First-principles data

1. AlCaGa3O7 (P1), +1% uniaxial strain along [010]: r2SCAN calculated band gap 3.64 eV
2. cadmium cyanamide (CdCN2) (R-3m): HSE06+BSE binding energy of the lowest direct exciton 0.406 eV, refractive index at 589 nm with excitons 2.144
3. CaCuLa2 (R-3m): r2SCAN density of states within about 0.2 eV of the Fermi level 1.335 states/eV per atom, mean Fermi velocity 2.122 10⁵ m/s
4. ordered In0.6Ga0.4P (I-4m2): PET-OMAD-S (machine-learned potential) (remark: without LO-TO splitting) top optical phonon 348 cm-1
5. Cu2S3Si (Cmc2_1), +1% uniaxial strain along [100]: r2SCAN calculated smallest direct gap 1.781 eV; vs experiment: unstrained Cu2S3Si (Cc): band gap = 2.56 eV (powder)
6. CuAu-ordered silver indium sulfide: r2SCAN density 4.849 g/cm³, mean distance to the nearest neighbour 2.504 Å, lattice constant a 4.021 Å, lattice constant c 6.074 Å, mean distance from the Ag site to its 4 nearest neighbours 2.552 Å; vs experiment: AgInS2 (chalcopyrite, I-42d): density = 4.97 g/cm³
7. tetragonal germanium dioxide: HSE06 calculated band gap 3.82 eV; vs experiment: band gap = 4.68 eV (rutile)
8. TaB (Cmcm), +0.75% uniaxial strain along [001]: HSE06 density of states within about 0.2 eV of the Fermi level 0.187 states/eV per atom, mean Fermi velocity 7.314 10⁵ m/s, energy relative to the unstrained cell 0.951 meV/atom, uniaxial stress, positive in tension 3.726 GPa
9. Al5CuTi2 (Cmmm): r2SCAN energy of formation -0.46 eV/atom
10. Lu4N3 (I4/mmm), on the lattice of Y4N3: r2SCAN resistivity from phonons at 300 K (in the basal plane) 55.24 μΩ cm, resistivity from phonons at 300 K (along c) 66.35 μΩ cm, electron-phonon coupling constant λ 0.450, electrons' mean free path at 300 K 4.361 nm
11. As3GaIn5PSb2 (P1), +2.4% biaxial strain in the (010) plane: r2SCAN volume 29.7 Å³/atom
12. ZnHfN2 (I41/amd): PBEsol bulk modulus 192 GPa
13. AlAsCa (I4/mmm): optB86b-vdW (remark: without LO-TO splitting) top optical phonon 258 cm-1
14. ordered Hf0.5Zr1.5P (I4mm), on the lattice of HfTi3P2: HSE06 density of states within about 0.2 eV of the Fermi level 0.373 states/eV per atom
15. Al3Hf2Zr (Cmmm): HISS lowest optical phonon at the zone centre (negative if imaginary) 131.5 cm⁻¹
16. CaAu4ZnIn (I-4m2): GAM volume 21.3 Å³/atom